γ-VH₂ (Fm-3m), Mo_V defect, 1 in 16 | PBEsol | energy of substitution: 0.89 eV
SiSn (Pnnm), (100) surface, 12.0 Å film, hydrogen-capped | mBEEF | ionization potential (IP): 5.24 eV
Mo4Te5Se2S, sheet | PBEsol (remark: doubtful) | electron affinity χ: 3.74 eV
Ni-Cu-Al compound Ni₂CuAl₄ (R-3m), (11-20)-oriented surface, 4.1 Å film | r²SCAN | WF: 4.70 eV
NiAs-type NiPo, Poᵢ× defect, 32-atom cell, Ni-rich | HSE06 (remark: doubtful: it includes the strain energy of another functional's geometry) | energy of formation: 4.87 eV
HgSbTeI (Cm), Ga_Hg defect, 1 in 6 | LDA (remark: doubtful: it relaxed to a cell whose proportions differ from the given one's by over 8%) | energy of substitution: 0.41 eV
TaMnFe2Co4As4 (Pm) | r2SCAN+rVV10 (remark: doubtful: it includes the strain energy of another functional's geometry) | formation enthalpy: -0.23 eV atom⁻¹
Na-Mn-Bi compound NaMnBi (P4/nmm), Mnᵢ× defect, 24-atom cell, from the pure elements | MACE-MPA-0 (machine-learned potential) | energy of formation: 1.63 eV
Hf-Nb-Rh-Zn compound Hf₇NbRh₂Zn₂ (P4mm), middle pair | PET-OMAD-S (machine-learned potential) | binding energy Eb of the defect pair (negative for attraction): 0.006 eV
Ca-Sc-Pt-Al compound CaScPt₂Al (I-4m2), (1 0 0)-oriented surface, 8.3 Å film | r2SCAN+SOC | WF: 3.42 eV
TaO₂F (Imma) | PBEsol0 | theoretical widest band gap in the vicinity of the Fermi level: 4.827 eV | theoretical E_gap (HOMO-LUMO): 4.827 eV [expt.: TaO2F (Pm-3m): optical gap 4.1 eV (powder, diffuse reflectance)]
In7GaSe6S2 (Pm), Cl substituting for S (site 2 of 2), 1 in 4 | PET-OMat-S+D3(BJ) (machine-learned potential) | energy of substitution: -0.06 eV
CdIn₂S₂Se₂ (C2), V_In× defect (site 1 of 2), 35-atom cell, from the pure elements | SCAN+rVV10 (remark: doubtful: it includes the strain energy of another functional's geometry) | energy of formation: 5.34 eV
copper titanium germanide CuTiGe (I4/mmm), (0 0 1)-oriented surface, 13.0 Å film | LDA | electronic density of states near the Fermi level (within about 0.2 eV): 0.514 states/eV per atom
Li₂SrGeS₄ (I-42m), (1 0 0)-oriented surface, 9.8 Å film | HSE06 | theoretical band gap: 3.55 eV [expt.: bulk Li2SrGeS4 (I-42m): band gap 3.75 eV (powder, optical absorption edge)]
rubidium thallium sulfide RbTlS (P3m1), (11-20)-oriented surface, 4.3 Å film | r2SCAN+D3(BJ)-ATM | ionization potential (IP): 3.76 eV